Calculated properties

Crystal	Symmetry	Method	Result	experiment
BaAu2	P6/mmm	r2SCAN	volume per atom 28.4 Å^3/atom	volume 27.44 Å³/atom (diffraction)
matlockite-type BaFI	P4/nmm	rev-vdW-DF2	electron effective mass m* 0.48 m₀	-
ordered Sn0.5Ge0.5	P63mc	PBE	electronic density of states near the Fermi level (within about 0.2 eV) 0.037 states/eV per atom	-
IrCuAl2	P4/mmm	PBEsol	Debye characteristic temperature from elastic data 409.5 K	-